Simulation summary

MnCo3 [P4/mmm] was studied in PW91, where its net magnetization equals 2.0 μB/atom. In the lab, Co0.75Mn0.25 (alloy, Fm-3m) shows a saturation moment per atom of 0.5 μB (magnetisation).
Within MACE-MPA-0 (machine-learned potential), Mo3PtS8 [No. 187] (remark: doubtful: it includes the strain energy of another functional's geometry) is found to have a heat of formation of -0.6 eV atom⁻¹.
Within PET-OMAD-S (machine-learned potential), a 2D sheet of ReSSe is found to have an in-plane ⟨Y_2D⟩ of 87.13 N/m.
Within DFT (r2SCAN), PbSiGe2 [No. 156] (-2.25% uniaxial deformation along [0001], cell otherwise fixed) is found to have a density of states N(E) averaged over approximately E_F ± 0.2 eV of 0.087 states/eV per atom, an E(ε) − E(0) of 5.356 meV atom⁻¹ and a uniaxial stress (tension positive) of -2.974 GPa.
Ni4N (tetranickel nitride) [No. 215] ((001) biaxial strain, ε = +2%) was studied in DFT (PBE), where its density of states N(E) averaged over approximately E_F ± 0.2 eV equals 0.919 states/eV per atom, its E(ε) − E(0) equals 0.344 meV atom⁻¹ and its mean in-plane stress (negative in compression) equals 0.219 GPa.
Within WC, In4P3As [No. 6] is found to have a volume per atom of 26 A^3/atom.
Within DFT (PBE), CoCuAl2 [No. 123] (+1.5% strain applied along the [001] axis) is found to have a mean lateral strain ε_lat of -0.573 %.
PtNi2TeO6 [No. 146] was studied in MACE-MPA-0 (machine-learned potential) (remark: without LO-TO splitting), where its highest-frequency Γ mode without LO–TO splitting equals 584 cm^-1.
Within PET-OMAD-S (machine-learned potential), Ba2Zn3O5 [Immm] (at 4 GPa) is found to have a volume per atom of 14 A^3/atom.
Within LDA+SOC, WMoN2 [No. 156] (pressure: 6 GPa) is found to have a density of states N(E) averaged over approximately E_F ± 0.2 eV of 0.336 states/eV per atom.
Zn5S4Se [No. 8] was studied in DFT (PBEsol), where its theoretical density equals 4.467 g/cc, its nearest-neighbor distance averaged over all atoms equals 2.331 Å, its unit-cell edge length a equals 12.70 Å, its b-axis lattice constant equals 3.830 Å, its lattice parameter c equals 9.382 Å and its lattice parameter β (conventional cell) equals 119.5 deg.
zinc-blende CdTe [F-43m] (-0.5% uniaxial strain along [001]) was studied in DFT (PBE) (remark: without LO-TO splitting), where its highest-frequency Γ mode without LO–TO splitting equals 146 cm^-1. Measurements on unstrained CdTe (F-43m) find a highest zone-centre phonon of 141 cm⁻¹ (Raman scattering).
BaCaTi2O6 [Amm2] (-1% biaxial strain in the (001) plane) was studied in PET-MAD-S 1.6 (machine-learned potential), where its E(ε) − E(0) equals 2.726 meV atom⁻¹ and its mean in-plane stress (negative in compression) equals -3.637 GPa.
Within PBE0@PBE, MgCdTe2 [No. 115] is found to have a theoretical E_gap of 2.9 eV.
Within DFT (PBEsol), Pb5SSe4 [I4/mmm] (-0.75% biaxial strain in the (110) plane) (remark: doubtful: the gap is so narrow that the bands may be crossed or inverted) is found to have a theoretical lowest direct bandgap of 0.108 eV.
Within optB88-vdW, TaGa [P4/mmm] is found to have a theoretical E_gap of 0.0 eV.
Within DFT-LDA, TaSi [No. 194] (pressure: 3 GPa) is found to have a volumetric change of -2.141 %.
Within DFT (PBE), PbSi2C3 [No. 156] is found to have a heat of formation of 0.6 eV atom⁻¹.
Fe2CoNiB2 [No. 28] ((001) biaxial strain, ε = +0.5%) was studied in DFT (PBEsol), where its density of states N(E) averaged over approximately E_F ± 0.4 eV equals 0.904 states/eV per atom, its spin polarization near E_F equals -29.31 %, its maximum spin magnetic moment on a single atom equals 1.753 μ_B, its E(ε) − E(0) equals 0.470 meV atom⁻¹ and its mean in-plane stress (negative in compression) equals 1.912 GPa.
NbW2Mo2 [No. 69] (-1% strain applied along the [100] axis) was studied in PET-MAD-S 1.6 (machine-learned potential), where its volume per atom equals 16 A^3/atom.
Within LAK, Ge2Si3C5 [No. 156] is found to have a theoretical lowest direct bandgap of 4.064 eV.
ScNbVMo [Pm] was studied in DFT (PBE), where its heat of formation equals 0.1 eV atom⁻¹.
SnWO5 [No. 38] ((010) biaxial strain, ε = +2%) was studied in DFT (PBEsol), where its E(ε) − E(0) equals 13.89 meV atom⁻¹ and its mean in-plane stress (negative in compression) equals 7.686 GPa.
cubic aluminum fluoride was studied in PET-MAD-S 1.6 (machine-learned potential), where its polycrystalline longitudinal sound velocity equals 8.800 km s⁻¹, its polycrystalline shear wave velocity equals 5.068 km s⁻¹ and its Debye temperature from elastic wave velocities equals 739.1 K.